Computed values

[r2SCAN] titanium aluminide (P-6m2, hexagonal): phonon-limited basal-plane resistivity at room temperature = 37.94 micro-ohm cm, phonon-limited resistivity along the c axis at room temperature = 68.47 micro-ohm cm, e-ph coupling constant = 0.998, 300 K electron mean free path = 2.486 nm [experiment: TiAl (P4/mmm): resistivity 31 μΩ cm (295 K)]
[r2SCAN] TiMo2CN2 (P-6m2): phonon-limited basal-plane resistivity at room temperature = 22.36 micro-ohm cm, phonon-limited resistivity along the c axis at room temperature = 137.1 micro-ohm cm, e-ph coupling constant = 0.287, 300 K electron mean free path = 8.830 nm
[r2SCAN] C1 N2 Nb1 Ta2 (P3m1, trigonal): phonon-limited basal-plane resistivity at room temperature = 15.16 micro-ohm cm, phonon-limited resistivity along the c axis at room temperature = 175.7 micro-ohm cm, e-ph coupling constant = 0.306, 300 K electron mean free path = 6.667 nm
[r2SCAN] Al1 Nb1 Ru2 (P4/mmm, tetragonal): phonon-limited basal-plane resistivity at room temperature = 11.17 micro-ohm cm, phonon-limited resistivity along the c axis at room temperature = 25.82 micro-ohm cm, e-ph coupling constant = 0.278, 300 K electron mean free path = 24.88 nm
[PBEsol] cubic rhenium trioxide, (001) in-plane biaxial strain of +2.4%, no out-of-plane cell relaxation (remark: doubtful): phonon-limited basal-plane resistivity at room temperature = 7.032 micro-ohm cm, phonon-limited resistivity along the c axis at room temperature = 6.073 micro-ohm cm, e-ph coupling constant = 0.220, 300 K electron mean free path = 21.25 nm [experiment: unstrained ReO3 (Pm-3m): resistivity 10 μΩ cm (300 K)]
[PBEsol] fluorite-type purple plague, (001) in-plane biaxial strain of +1%: phonon-limited basal-plane resistivity at room temperature = 5.870 micro-ohm cm, phonon-limited resistivity along the c axis at room temperature = 6.043 micro-ohm cm, e-ph coupling constant = 0.334, 300 K electron mean free path = 18.41 nm [experiment: unstrained AuAl2 (face-centred cubic, Fm-3m): resistivity 7.9 μΩ cm]
[r2SCAN] lithium (Im-3m, cubic), (001) in-plane biaxial strain of +1.6%, no out-of-plane cell relaxation: phonon-limited basal-plane resistivity at room temperature = 9.569 micro-ohm cm, phonon-limited resistivity along the c axis at room temperature = 9.881 micro-ohm cm, e-ph coupling constant = 0.416, 300 K electron mean free path = 13.07 nm [experiment: unstrained Li (Im-3m): resistivity 8.55 μΩ cm (DC); unstrained Li (phase not stated): electron–phonon coupling constant 0.45 (point-contact (transport-like) lambda, free-electron model, point-contact spectroscopy)]
[r2SCAN] bcc tantalum, (001) in-plane biaxial strain of +1%: phonon-limited basal-plane resistivity at room temperature = 15.38 micro-ohm cm, phonon-limited resistivity along the c axis at room temperature = 14.72 micro-ohm cm, e-ph coupling constant = 1.048, 300 K electron mean free path = 3.233 nm [experiment: unstrained Ta (Im-3m): resistivity 12.45 μΩ cm (293 K), electron–phonon coupling constant 0.65 (empirical value); unstrained Ta (bcc, Im-3m): resistivity 12.4 μΩ cm (291 K)]
[r2SCAN] C2 Nb1 Ti1 (P4/mmm, tetragonal): phonon-limited basal-plane resistivity at room temperature = 19.20 micro-ohm cm, phonon-limited resistivity along the c axis at room temperature = 17.16 micro-ohm cm, e-ph coupling constant = 0.584, 300 K electron mean free path = 5.570 nm
[PBEsol] Ta2 W3 (R-3m, rhombohedral): phonon-limited basal-plane resistivity at room temperature = 4.639 micro-ohm cm, phonon-limited resistivity along the c axis at room temperature = 5.376 micro-ohm cm, e-ph coupling constant = 0.174, 300 K electron mean free path = 23.69 nm [experiment: Ta0.4W0.6 (alloy, Im-3m): resistivity 22.5 μΩ cm (polycrystal, powder metallurgy, read from smoothed curve)]
[PBEsol] C1 Mo1 Si1 Ti1 (P63mc, hexagonal), same cell size and shape as TiMoAlC: phonon-limited basal-plane resistivity at room temperature = 30.24 micro-ohm cm, phonon-limited resistivity along the c axis at room temperature = 53.62 micro-ohm cm, e-ph coupling constant = 0.728, 300 K electron mean free path = 3.142 nm
[r2SCAN] Au1 Ti1 (P4/nmm, tetragonal), same cell size and shape as TiCu: phonon-limited basal-plane resistivity at room temperature = 7.390 micro-ohm cm, phonon-limited resistivity along the c axis at room temperature = 19.69 micro-ohm cm, e-ph coupling constant = 0.197, 300 K electron mean free path = 13.74 nm
[PBEsol] delta-titanium hydride, (001) in-plane biaxial strain of -4.5%: phonon-limited basal-plane resistivity at room temperature = 14.60 micro-ohm cm, phonon-limited resistivity along the c axis at room temperature = 21.82 micro-ohm cm, e-ph coupling constant = 0.179, 300 K electron mean free path = 11.49 nm [experiment: unstrained TiH2 (Fm-3m): resistivity 71 μΩ cm (polycrystal, 298 K, AC impedance at 10 Hz)]
[PBEsol] shandite-type Ni3Sn2S2, +2.4% [0001] uniaxial strain, lateral dimensions fixed: phonon-limited basal-plane resistivity at room temperature = 44.48 micro-ohm cm, phonon-limited resistivity along the c axis at room temperature = 91.78 micro-ohm cm, e-ph coupling constant = 0.470, 300 K electron mean free path = 4.847 nm [experiment: unstrained Ni3Sn2S2 (R-3m): resistivity 40 μΩ cm (polycrystal, 98% dense, 300 K, Linseis LSR3-800)]
[PBEsol] Ru2 Si2 Y1 (I4/mmm, tetragonal): phonon-limited basal-plane resistivity at room temperature = 18.98 micro-ohm cm, phonon-limited resistivity along the c axis at room temperature = 10.82 micro-ohm cm, e-ph coupling constant = 0.288, 300 K electron mean free path = 8.675 nm
[PBEsol] C1 Mo1 N1 Ta1 (P3m1, trigonal): phonon-limited basal-plane resistivity at room temperature = 38.94 micro-ohm cm, phonon-limited resistivity along the c axis at room temperature = 45.98 micro-ohm cm, e-ph coupling constant = 0.671, 300 K electron mean free path = 4.257 nm
[r2SCAN] Al1 C1 W1 Zr1 (P-6m2, hexagonal): phonon-limited basal-plane resistivity at room temperature = 67.84 micro-ohm cm, phonon-limited resistivity along the c axis at room temperature = 145.9 micro-ohm cm, 300 K electron mean free path = 1.963 nm
[PBEsol] Cd1 Ti1 (P4/nmm, tetragonal): phonon-limited basal-plane resistivity at room temperature = 20.87 micro-ohm cm, phonon-limited resistivity along the c axis at room temperature = 25.59 micro-ohm cm, e-ph coupling constant = 0.399, 300 K electron mean free path = 8.783 nm
[PBEsol] Nb2CN (P-6m2): phonon-limited basal-plane resistivity at room temperature = 31.43 micro-ohm cm, phonon-limited resistivity along the c axis at room temperature = 35.24 micro-ohm cm, e-ph coupling constant = 0.654, 300 K electron mean free path = 4.165 nm
[PBEsol] Ti2AlC MAX phase, at 5 gigapascals: phonon-limited basal-plane resistivity at room temperature = 7.841 micro-ohm cm, phonon-limited resistivity along the c axis at room temperature = 29.75 micro-ohm cm, e-ph coupling constant = 0.149, 300 K electron mean free path = 16.57 nm [experiment: Ti2AlC (P63/mmc) at ambient pressure: resistivity 22.7 μΩ cm (ceramic), resistivity 22.6 μΩ cm (298 K, electrical conductivity)]
[PBEsol] beta-cobalt aluminide, (001) in-plane biaxial strain of -1.5%: phonon-limited basal-plane resistivity at room temperature = 4.449 micro-ohm cm, phonon-limited resistivity along the c axis at room temperature = 4.111 micro-ohm cm, e-ph coupling constant = 0.079, 300 K electron mean free path = 56.88 nm [experiment: unstrained CoAl (Pm-3m): resistivity 14 μΩ cm (295 K); unstrained CoAl (Pm-3m): resistivity 16.6 μΩ cm]
[r2SCAN] V2C (P-3m1): phonon-limited basal-plane resistivity at room temperature = 24.32 micro-ohm cm, phonon-limited resistivity along the c axis at room temperature = 20.27 micro-ohm cm, e-ph coupling constant = 0.168, 300 K electron mean free path = 11.16 nm
[PBEsol] rock-salt titanium nitride (Fm-3m, cubic), +3.6% [001] uniaxial strain, lateral dimensions fixed: phonon-limited basal-plane resistivity at room temperature = 15.88 micro-ohm cm, phonon-limited resistivity along the c axis at room temperature = 26.10 micro-ohm cm, e-ph coupling constant = 0.816, 300 K electron mean free path = 3.480 nm [experiment: unstrained TiN (Fm-3m): resistivity 25 μΩ cm (bulk); unstrained TiN (fcc, Fm-3m): resistivity 21.7 μΩ cm (293 K)]
[PBEsol] Ti2CSn MAX phase, +2% [0001] uniaxial strain, lateral dimensions fixed: phonon-limited basal-plane resistivity at room temperature = 12.02 micro-ohm cm, e-ph coupling constant = 0.263, 300 K electron mean free path = 9.981 nm